Simulation summary

When Sc4Pd2Al (R-3m, rhombohedral) is calculated with PBEsol+DMFT, the largest lasting moment of a d shell in the paramagnet is 0.000 μB, the largest instantaneous moment of a d shell is 0.790 μB and the mass enhancement of the quasiparticles is 1.003. We ran DFT-PBEsol on a neutral Te self-interstitial (Te_i) in La2YIn3Te6 (C2/m, monoclinic) (36-atom cell, from the pure elements) and found that its formation energy is 1.07 eV. We ran LDA+SOC on a Mg atom occupying a Cu lattice site (Mg_Cu) in Pt7Cu (Fm-3m, cubic) (1 in 4) (remark: doubtful) and found that its substitution energy is -2.15 eV. We ran PBEsol+DMFT on a neutral Mo vacancy (site 3 of 3) in V3Mo5N8 (P-3m1) (32-atom cell) and found that its largest lasting moment of a d shell in the paramagnet is 0.290 μB and its largest instantaneous moment of a d shell is 1.739 μB. When Pb2HgSnTe4 (P2/m, monoclinic) is calculated with SCAN, the density of states within about 0.4 eV of the Fermi level is 0.321 states/eV per atom. We ran DFT-r2SCAN on a (10-10)-oriented surface of Ba2Ag3In6 (P-62m, hexagonal) (7.4 Å film) (remark: doubtful) and found that its density of states within about 0.2 eV of the Fermi level is 0.306 states/eV per atom. We ran DFT-PBEsol on a neutral Y self-interstitial (Y_i) in B1 yttrium monoselenide (32-atom cell) and found that its density of states within about 0.4 eV of the Fermi level is 0.501 states/eV per atom. When a neutral vacant Ag site (Va_Ag) in Pd6Ag2B (Fm-3m, cubic) (36-atom cell) is calculated with vdW-DF3-opt2 (remark: doubtful), the density of states within about 0.4 eV of the Fermi level is 0.643 states/eV per atom. When ordered In0.5Al0.5P (Cm, monoclinic) is calculated with DFT-HSE06, the theoretical band gap is 2.23 eV. Measurements on In0.5Al0.5P (alloy, F-43m) find a smallest direct gap of 2.69 eV (film, 5 K). We ran WC on a C atom occupying a N lattice site (C_N) in In5N2As3 (Cm, monoclinic) (1 in 6) (remark: doubtful: it includes the strain energy of another functional's geometry) and found that its substitution energy is 2.26 eV. When a (110)-oriented surface of MgYPdAg (F-43m, cubic) (21.6 Å film) is calculated with DFT-r2SCAN, the theoretical band gap is 0.00 eV. We ran DFT-HSE06 on the (010) surface of Sr2CeO4 (Pbam) (15.4 Å film) and found that its mean distance to the nearest neighbour is 2.283 Å, its distance between the film's outermost nuclei is 14.01 Å and its shortest distance between two atoms is 2.141 Å. When Pb substituting for Pd in L12 FePd3 (Pm-3m) (1 in 24) is calculated with DFT-PBEsol, the lattice constant a is 3.850 Å, the mean distance from the doped site to its 12 nearest neighbours is 2.790 Å and the change in volume per atom is 1.874 %. We ran DFT (LDA) on a nanosheet of MnCoTe2 (P-4m2, tetragonal) (1 layer) (remark: doubtful) and found that its spin polarisation near the Fermi level is -10.14 %. When the (001) surface of BaLa2SnO6 (P21/c) (8.7 Å film) is calculated with DFT-r2SCAN, the surface energy is 1.20 J/m². When a (110)-oriented surface of Hf3Zr2CN4 (I4mm, tetragonal) (4.5 Å film) is calculated with DFT-PBEsol, the surface energy is 1.78 J/m². When a neutral H interstitial defect (H_i) in MgCd6ZnSe8 (I-4m2, tetragonal) (32-atom cell, from the pure elements) is calculated with DFT-PBEsol (remark: doubtful), the formation energy is 1.48 eV. When ordered InP0.5Sb0.5 (I-42d, tetragonal) is calculated with DFT (LDA), the volume is 28.5 Å³ per atom. When Ca2MoWO8 (P2/c, monoclinic) is calculated with DFT-PBEsol, the formation energy is -2.66 eV per atom. When an Y atom occupying a Ta lattice site (Y_Ta) in A15 Ta3Sn (1 in 24) is calculated with DFT-r2SCAN, the density of states within about 0.4 eV of the Fermi level is 0.905 states/eV per atom. We ran AM05 on a Se atom occupying a Br lattice site (Se_Br) in a sheet of CaOBr (1 in 8) (remark: doubtful) and found that its work function is 6.70 eV. We ran DFT-r2SCAN on a Ti atom occupying a Rh lattice site (Ti_Rh) in CsCl-type RhIn (Pm-3m, cubic) (1 in 16) and found that its lattice constant a is 3.215 Å, its mean distance from the doped site to its 8 nearest neighbours is 2.836 Å and its change in volume per atom is 1.002 %. We ran DFT-PBEsol on a (010)-oriented surface of Ga3PAs2 (Cc, monoclinic) (11.8 Å film) and found that its surface energy is 0.78 J/m². We ran PBEsol+D4 on Ba3SiS3O2 (Cmm2, orthorhombic) and found that its volume is 24.3 Å³ per atom.